When K2CN2 [C2/m] is calculated with DFT-r2SCAN (remark: without LO-TO splitting), the highest phonon wavenumber at q = 0 (without LO–TO splitting) is 2013 cm⁻¹.
We ran DFT-r2SCAN on F4 Mo1 Na2 O2 [#14] (remark: without LO-TO splitting) and found that its highest phonon wavenumber at q = 0 (without LO–TO splitting) is 1021 cm⁻¹.
When the zinc vanadium oxide Zn4V2O9 [#165] is calculated with DFT-r2SCAN (remark: without LO-TO splitting), the highest phonon wavenumber at q = 0 (without LO–TO splitting) is 796 cm⁻¹.
We ran DFT-r2SCAN on the cesium potassium ruthenium oxide Cs2K2RuO4 [#12] (remark: without LO-TO splitting) and found that its highest phonon wavenumber at q = 0 (without LO–TO splitting) is 689 cm⁻¹.
We ran DFT-r2SCAN on zircon-type lutetium vanadate [#141] (remark: without LO-TO splitting) and found that its highest phonon wavenumber at q = 0 (without LO–TO splitting) is 922 cm⁻¹. In experiments on it, the highest zone-centre phonon is 899 cm⁻¹ (Raman).
We ran r2SCAN+U on La2NiPtO6 [C2/m] (remark: without LO-TO splitting) and found that its highest phonon wavenumber at q = 0 (without LO–TO splitting) is 661 cm⁻¹.
When spinel Cu2GeO4 is calculated with DFT-r2SCAN (remark: without LO-TO splitting), the highest phonon wavenumber at q = 0 (without LO–TO splitting) is 783 cm⁻¹.
When In1 O1 Rb3 S2 [#12] is calculated with r2SCAN+rVV10 (remark: without LO-TO splitting), the highest phonon wavenumber at q = 0 (without LO–TO splitting) is 488 cm⁻¹.
We ran r2SCAN+U on the strontium vanadium molybdenum oxide Sr2VMoO6 [#67] (remark: has imaginary modes; without LO-TO splitting) and found that its highest phonon wavenumber at q = 0 (without LO–TO splitting) is 730 cm⁻¹.
When the barium vanadium fluoride BaVF5 [#19] is calculated with r2SCAN+U (remark: without LO-TO splitting), the highest phonon wavenumber at q = 0 (without LO–TO splitting) is 623 cm⁻¹.
When SmTl [Pm-3m] is calculated with DFT-r2SCAN (remark: without LO-TO splitting), the highest phonon wavenumber at q = 0 (without LO–TO splitting) is 79 cm⁻¹.
We ran DFT-r2SCAN on ZnAl2S4 (zinc aluminum sulfide) [#227] (remark: without LO-TO splitting) and found that its highest phonon wavenumber at q = 0 (without LO–TO splitting) is 442 cm⁻¹.
When antiperovskite rubidium auride oxide [#221] is calculated with r2SCAN+rVV10 (remark: has imaginary modes; without LO-TO splitting), the highest phonon wavenumber at q = 0 (without LO–TO splitting) is 201 cm⁻¹.
When InGeS3 [P-31m] is calculated with r2SCAN+rVV10 (remark: without LO-TO splitting), the highest phonon wavenumber at q = 0 (without LO–TO splitting) is 391 cm⁻¹.
When C4H2O3 [#19] is calculated with r2SCAN+rVV10 (remark: without LO-TO splitting), the highest phonon wavenumber at q = 0 (without LO–TO splitting) is 3279 cm⁻¹.
We ran r2SCAN+U on Fe1 O8 P2 Ti1 [#11] (remark: without LO-TO splitting) and found that its highest phonon wavenumber at q = 0 (without LO–TO splitting) is 1259 cm⁻¹.